Simulation summary

At the rev-vdW-DF2 level, an isolated sheet of FeSe [P4/nmm] (thickness of 3 layers) (remark: doubtful) shows a work function φ of 4.58 eV. In the lab, FeSe (P4/nmm) shows a work function of 5.05 eV (on the (001) face, by laser photoemission, on a cleaved crystal). According to DFT (PBEsol), a (10-10) film of NaHg2 (about 14 Å thick, with In for the outermost Hg) has a work function φ of 3.96 eV. According to DFT (r2SCAN), CoNiCuSn (0 1 0) [P2<sub>1</sub>/m] (4.3 Å thin film) (remark: doubtful: it includes the strain energy of another functional's geometry) has a surface energy γ of 1.23 J/m2. At the optB88-vdW level, Ta substituting for Ti in TiSiO4 [C2] (1 in 6) (remark: doubtful) shows a net spin magnetisation per cell of 0.089 Bohr magnetons and a largest on-site spin moment of 0.018 Bohr magnetons.